Formula & Space group & System & Method & Remark & Volume [Å³/atom] & measured \\
\hline
Ni-Pt-Al compound Ni2Pt2Al & #12 & - & PET-OMat-S (machine-learned potential) & - & 13 & - \\
Pt-Zn-Al compound PtZn2Al & #123 & - & HSE & - & 14 & - \\
Ti-Fe-Zn compound Ti3Fe2Zn & #123 & 7.5 GPa & rMS-RPBEl & - & 13 & - \\
TiZrNSe & #187 & - & BEEF-vdW & - & 15 & - \\
AsSb3Se4Te2 & #160 & - & rVV10 & - & 29 & - \\
NaCaP (sodium calcium phosphide) & #129 & - & r²SCAN & - & 28 & - \\
SrCdIn & C2/m & - & r²SCAN & - & 29 & - \\
SrSnS3 (strontium tin sulfide) & #12 & - & HSE & - & 25 & - \\
SrThCl6 (strontium thorium chloride) & #148 & - & SevenNet-0 (machine-learned potential) & doubtful: it relaxed to a cell whose proportions differ from the given one's by over 8% & 37 & - \\
CsLiMgO2 (cesium lithium magnesium oxide) & #12 & - & GGA-PBEsol & - & 15 & - \\
ZnCdTe2 (zinc cadmium telluride) & #26 & - & PET-OMat-S (machine-learned potential) & - & 33 & - \\
Ag-Al compound AgAl3 & #47 & - & EAM (force field) & - & 17 & - \\
tistarite (Ti2O3) & - & - & MACE-MPA-0 (machine-learned potential) & - & 11 & volume 10.44 Å³/atom (diffraction) \\
MgSc2GeO6 & P-3m1 & +0.8% biaxial strain in the (0001) plane & rigid-ion Morse (force field) & - & 12 & - \\
Zr-Mo compound Zr3Mo & #71 & - & r2SCAN+SOC & - & 21 & - \\
MnAlF5 (manganese aluminum fluoride) & #71 & biaxially strained by +0.8% in the (100) plane & HSE & - & 12 & unstrained MnAlF5 (Cmcm): volume 12.03 Å³/atom (diffraction) \\
Mg2CaPAs & #8 & - & MS1 & - & 23 & - \\
Zn2Mg2S3Te & #156 & 4 GPa & SCAN & doubtful: the cell isn't fully relaxed & 22 & - \\
HfTi3C2 (hafnium titanium carbide) & #6 & - & r2SCAN+SOC & - & 14 & - \\
Mg2Ba2SeS3 & #25 & - & HSE & - & 26 & - \\
Mg5HgO6 (magnesium mercury oxide) & #12 & - & MACE-MPA-0 (machine-learned potential) & - & 11 & - \\
Hf2SiO & #194 & biaxially strained by +1% in the (0001) plane & HSE & - & 15 & - \\
Ta-Mn-Co-Al compound TaMnCoAl & #216 & 3 GPa & WC & - & 13 & - \\
SrMgCo2Si2 (strontium magnesium cobalt silicide) & #164 & - & r2SCAN+rVV10 & - & 17 & - \\
MnRb2F5Br & #107 & - & r²SCAN & - & 19 & - \\
vacancy-ordered double perovskite Rb2TeBr6 & Fm-3m & - & PET-OMat-S (machine-learned potential) & - & 38 & - \\
Zr5MoC2N4 & P-6m2 & - & OFR2 & - & 12 & - \\
3C-GeC & - & - & r²SCAN & - & 12 & - \\
NaAgGe2H6 & Pm & - & LDA & - & 13 & - \\
Ir-Rh compound IrRh3 & #221 & - & r2SCAN+rVV10 & - & 14 & - \\
SiO2 & Ibam & - & rigid-ion Morse (force field) & - & 12 & SiO2 (P3121): volume 12.58 Å³/atom (diffraction) \\
CdRbSbBr3Cl3 & #1 & - & GGA-PBEsol & - & 35 & - \\